C15 ZrW2: theory against experiment

### Volume
| source | value | notes |
|---|---|---|
| MACE-MPA-0 (machine-learned potential) | 18.82 Å³/atom | calculated |
| PET-OMAD-S (machine-learned potential) | 18.16 Å³/atom | calculated |
| LDA | 17.71 Å³/atom | calculated |
| r2SCAN+rVV10 | 18.38 Å³/atom | calculated |
| revPBE | 18.88 Å³/atom | calculated |
| SCAN | 18.18 Å³/atom | calculated |
| EAM (force field) | 18.51 Å³/atom | calculated |
| r2SCAN | 18.52 Å³/atom | calculated |
| PET-MAD-S 1.6 (machine-learned potential) | 18.62 Å³/atom | calculated |
| PW91 | 18.69 Å³/atom | calculated |
| PBE | 18.7 Å³/atom | calculated |
| PET-OMat-S (machine-learned potential) | 18.76 Å³/atom | calculated |
| PBEsol | 18.16 Å³/atom | calculated |
| PBE+rVV10L | 18.57 Å³/atom | calculated |
| experiment | 18.51 Å³/atom | diffraction |
| experiment | 18.40 Å³/atom | diffraction |
| experiment | 18.36 Å³/atom | diffraction |

### Lattice constant a
| source | value | notes |
|---|---|---|
| PBE | 7.649 Å | calculated |
| r2SCAN | 7.636 Å | calculated |
| PBEsol | 7.579 Å | calculated |
| experiment | 7.613 Å | C15 |
| experiment | 7.63 Å | C15 |
| experiment | 7.61 Å | C15 (Cu2Mg type) |

### Band gap
| source | value | notes |
|---|---|---|
| r2SCAN | 0.00 eV | calculated |
| vdW-DF | 0.00 eV | calculated |
| PBEsol | 0.00 eV | calculated |
| PW91 | 0.00 eV | calculated |
| AM05 | 0.00 eV | calculated |
| PW91+SOC | 0.00 eV | calculated |
| PBE | 0.00 eV | calculated |
| PBE+rVV10L | 0.00 eV | calculated |
| rev-vdW-DF2 | 0.00 eV | calculated |
| LDA | 0.00 eV | calculated |
| revPBE | 0.00 eV | calculated |
| SCAN | 0.00 eV | calculated |
| optB88-vdW | 0.00 eV | calculated |
| WC | 0.00 eV | calculated |
| experiment | 0 eV | a metal, no gap |

### Superconducting temperature
| source | value | notes |
|---|---|---|
| Eliashberg theory (on r2SCAN's linear response, with PBEsol's spin-orbit correction), by isotropic Eliashberg theory | 0 K | calculated |
| anisotropic Eliashberg theory in PBEsol | 0 K | calculated |
| isotropic Eliashberg theory in PBEsol | 0 K | calculated |
| PBEsol + SOC | 0 K | calculated |
| r2SCAN | 0 K | calculated |
| experiment | 2.16 K | - |

### Density
| source | value | notes |
|---|---|---|
| PBEsol | 14 g/cm³ | calculated |
| PBE | 13.58 g/cm³ | calculated |
| r2SCAN+rVV10 | 13.82 g/cm³ | calculated |
| r2SCAN | 13.71 g/cm³ | calculated |
| experiment | 14.31 g/cm³ | Cu2Mg type |